Within GGA-PBE, KYS2 (R-3m) (at 2 GPa) is found to have a unit-cell edge length a of 3.996 Å, a lattice constant c of 21.67 Å, a mass per unit volume of 3.194 g/cc, a mean nearest-neighbour distance of 2.842 Å, a minimum first-shell coordination distance d_min of K of 3.139 Å and a largest K–ligand distance in the first coordination shell of 3.139 Å. In experiments on KYS2 (α-NaFeO2 type, R-3m) at ambient pressure, a = 4.022, c = 21.85 Å. As1 Cd2 Cl1 (R-3m, #166) was studied in MACE-MPA-0 (machine-learned potential) (remark: without LO-TO splitting), where its highest Γ-point phonon frequency equals 144 cm-1. Within HSE06@PBE, a two-dimensional (2D) nanosheet of As2 Se3 (uniaxial strain εxx = -1.6%, x ∥ shortest lattice vector) is found to have an IP of 5.5 eV. RbKCa2F6 (Fm-3m) was studied in HSE06@PBE, where its calculated electronic band gap equals 8.6 eV. Within rev-vdW-DF2, F6 Pd1 Rb2 (Fm-3m, #225) (under biaxial strain of -3% in the (001) plane, other dimensions fixed) is found to have a calculated electronic band gap of 2.1 eV. Cu1 Sn4 (Ccce, #68) (uniaxial strain ∥ [010]: -3%, transverse dimensions constant) was studied in GGA-PBEsol, where its mean nearest-neighbour distance equals 2.726 Å, its minimum first-shell coordination distance d_min of Sn equals 2.726 Å and its largest Sn–ligand distance in the first coordination shell equals 3.298 Å. Mo2 Se1 Te3 (Imm2, #44) ((010)-plane biaxial strain: +2%) was studied in DFT-LDA, where its calculated electronic band gap equals 0.5 eV. Within GGA-PBEsol, In3Al2As5 (R3m) (+2% biaxial strain in the (0001) plane) is found to have an energy relative to the unstrained structure of 7.936 meV atom⁻¹ and a mean in-plane normal stress in the tension-positive convention of 2.388 GPa. I1 Na3 S1 (Pm-3m, #221) (initial space group R32) was studied in PW91, where its energy relative to the Pm-3m phase equals -0.22 meV atom⁻¹. Ag2 Br1 Cl2 Li1 (P3m1, #156) ((0001)-plane biaxial strain: +1.5%) was studied in GGA-PBEsol, where its (0001) out-of-plane strain equals -1.991 %. Within GGA-PBEsol, Cr1 O8 V3 (Cmmm, #65) is found to have a largest Cr–ligand distance in the first coordination shell of 1.924 Å. Within revPBE, Cu3 S1 Se3 Ta1 (R3m, #160) is found to have a calculated Eg (direct) of 2.119 eV. YScN2 (P4/mmm) was studied in GGA-PBEsol, where its lowest q = 0 optical phonon frequency ν_opt (minus sign if imaginary) equals -140.6 cm-1. K1 La1 O6 Zr2 (Amm2, #38) was studied in GGA-PBEsol (remark: without LO-TO splitting), where its highest Γ-point phonon frequency equals 749 cm-1. Within GGA-PBE, Cl2 I1 Na3 (P-3m1, #164) ((0001)-plane biaxial strain: +1.6%) is found to have a unit-cell edge length a of 4.294 Å, a lattice constant c of 10.21 Å, a mass per unit volume of 2.716 g/cc, a mean nearest-neighbour distance of 2.970 Å, a minimum first-shell coordination distance d_min of Na of 2.927 Å and a largest Na–ligand distance in the first coordination shell of 3.179 Å. Within GGA-PBEsol, Hf1 O8 Ti3 (Cm, #8) is found to have a minimum first-shell coordination distance d_min of Ti of 1.737 Å and a largest Ti–ligand distance in the first coordination shell of 2.138 Å. Ag1 Mg1 Tl1 Zr1 (F-43m, #216) was studied in PET-OMat-S (machine-learned potential), where its bulk modulus B equals 74 GPa. B5 Ga1 N4 P2 (Amm2, #38) was studied in MACE-MPA-0+D3(BJ) (machine-learned potential) (remark: doubtful: it relaxed to a cell whose proportions differ from the given one's by over 8%), where its ΔEf equals -0.3 eV per atom. Within GGA-PBEsol, Cr3 O8 W1 (Cmmm, #65) is found to have a unit-cell edge length a of 6.332 Å, a unit cell dimension b of 6.469 Å, a lattice constant c of 5.851 Å, a mass per unit volume of 6.483 g/cc, a mean nearest-neighbour distance of 1.912 Å and a minimum first-shell coordination distance d_min of Cr of 1.896 Å. Mn1 Rh1 (Pm-3m, #221) was studied in GGA-PBEsol, where its C12 equals 163.3 GPa, its C44 equals 123.9 GPa, its largest atomic spin magnetic moment equals 3.385 μB, its VRH Poisson's ratio equals 0.299, its longitudinal sound velocity vl (polycrystalline) equals 5.836 km/s and its aggregate shear-wave velocity VS equals 3.123 km/s. When Mn1 Rh1 (tetragonal CuAu (L1_0) type, P4/mmm) is measured, the ordered moment is 2.3 μB (for Mn, 77 K, neutron diffraction). Cl3 Co1 Cs1 (P63/mmc, #194) (ferromagnetic order) was studied in GGA-PBE, where its ΔEf equals -1.2 eV per atom. TlSbVO4 (P4322) was studied in PBE+U, where its largest atomic spin magnetic moment equals 0.000 μB. Within GGA-PBE, MnP-type WP (Pnma) (at 6 GPa) is found to have an average volume per atom of 14 Å^3/atom. Experiment gives WP (Pnma) at ambient pressure a volume of 14.39 Å³/atom (diffraction). Within GGA-PBE, Hf2 N5 Zr3 (I4/mmm, #139) (remark: doubtful: it includes the strain energy of another functional's geometry) is found to have a ΔEf of -1.8 eV per atom.